{"compound": "ordered W₀.₅Mo₀.₅Te₂", "system": "free-standing 2D crystal", "method": "PBE", "conduction band minimum below the vacuum level [eV]": 3.72}
{"compound": "AuC₆", "space_group": "P6/mmm", "system": "external pressure of 3 GPa", "method": "PBE", "remark": "doubtful: it relaxed to a cell whose proportions differ from the given one's by over 8%", "cell volume per atom [Å³/atom]": 12.4}
{"compound": "ordered MgTe₀.₇₅S₀.₂₅", "space_group": "Cm", "method": "r²SCAN+rVV10", "cell volume per atom [Å³/atom]": 30.3}
{"compound": "Li₂MnF₆", "space_group": "P3̄m1", "method": "CHGNet 0.3.0 (machine-learned potential)", "cell volume per atom [Å³/atom]": 10.8, "experimental value": "volume = 10.44 Å³/atom (diffraction)"}
{"compound": "SrZrO3", "space_group": "Amm2", "method": "PBEsol", "E_form [eV/atom]": -3.34, "experimental value": "SrZrO3 (Pnma): formation enthalpy = -1767.3 kJ/mol (298 K)"}
{"compound": "TaGe", "space_group": "P6₃/mmc", "method": "revPBE", "average DOS within approximately ±0.2 eV of the Fermi level [states/eV per atom]": 0.856, "average electron speed at the Fermi level [10⁵ m/s]": 4.024}
{"compound": "Cs₂PtCl₆", "space_group": "Fm3̄m", "system": "+1.5% [001] uniaxial strain", "method": "PBE", "lowest zone-centre optic mode frequency (negative when imaginary) [cm-1]": 40.19, "one-third of the trace of the high-frequency dielectric tensor": 2.904, "static refractive index n(0) averaged over directions": 1.704, "birefringence Δn (n_e − n_o)": 0.000, "experimental value": "Cs2PtCl6 (Fm-3m): refractive index = 1.757 (on a powder)"}
{"compound": "Cs3Rb", "space_group": "Fm-3m", "system": "-1% biaxial strain in the (111) plane", "method": "PBE", "average DOS within approximately ±0.2 eV of the Fermi level [states/eV per atom]": 1.081, "average electron speed at the Fermi level [10⁵ m/s]": 4.498}